Computed values

B1 LaP by DFT-PBE → cell parameter a 6.049 angstrom, density 5.097 g cm⁻³, average nearest-neighbor distance 3.025 angstrom, average nearest-neighbor distance around P (CN = 6) 3.025 angstrom [observed: a = 6.025 Å (NaCl type), density 5.22 g/cm³]
monoclinic ordered Hf0.5Ti0.5O2 in P2/c, monoclinic by DFT-PBE → formation energy per atom -3.29 eV/atom [observed: HfTiO4 (orthorhombic alpha-PbO2 type, disordered, Pbcn): formation enthalpy -2034 kJ/mol (powder, 298 K, oxide-melt solution calorimetry with tabulated oxide enthalpies)]
monoclinic ZrSi2N4 in Cc, monoclinic by DFT-PBE → cell volume per atom 11.0 A^3/atom
rhombohedral Mg5Au in R32, rhombohedral, silver replacing gold, 1/4 substitution by rVV10 (remark: doubtful) → density of states within about 0.4 eV of the Fermi energy 0.343 states/eV per atom